Simulation summary

MoPtNi (#44) was studied in PET-OMat-S (machine-learned potential) (remark: without LO-TO splitting), where its top optical phonon equals 214 cm-1.

Li4PbSe2I2 (#123) was studied in PBE (remark: without LO-TO splitting), where its top optical phonon equals 406 cm-1.

CaAl2ZrO6 (#123) was studied in SevenNet-0 (machine-learned potential) (remark: without LO-TO splitting), where its top optical phonon equals 835 cm-1.

Within PET-OMat-S (machine-learned potential), CeCu3GaAl (P2/m) (remark: without LO-TO splitting) is found to have a top optical phonon of 342 cm-1.

LaVO2S (P4/mmm) was studied in SevenNet-l3i5 (machine-learned potential) (remark: without LO-TO splitting), where its top optical phonon equals 433 cm-1.

Within PBE, CdZnTe2 (P3m1) (-1.6% biaxial strain in the (0001) plane) (remark: without LO-TO splitting) is found to have a top optical phonon of 166 cm-1.

CuS (P42/mmc) was studied in PBEsol (remark: without LO-TO splitting), where its top optical phonon equals 349 cm-1. In experiments on CuS (P63/mmc), the highest zone-centre phonon is 475 cm⁻¹ (film, Raman spectroscopy).

Within SevenNet-l3i5 (machine-learned potential), B2 MnPd (remark: not the ground state; without LO-TO splitting) is found to have a top optical phonon of 132 cm-1.

hcp copper (#194) (+3% (11-20) biaxial strain) was studied in r2SCAN (remark: without LO-TO splitting), where its top optical phonon equals 215 cm-1.

MgZnTe2 (#156) was studied in PBEsol (remark: without LO-TO splitting), where its top optical phonon equals 285 cm-1.

Within SevenNet-l3i5 (machine-learned potential), HfZrMoNb2N5 (#44) (remark: without LO-TO splitting) is found to have a top optical phonon of 526 cm-1.

Within PET-OMat-S (machine-learned potential), In2Ga2NAs3 (#160) (remark: without LO-TO splitting) is found to have a top optical phonon of 468 cm-1.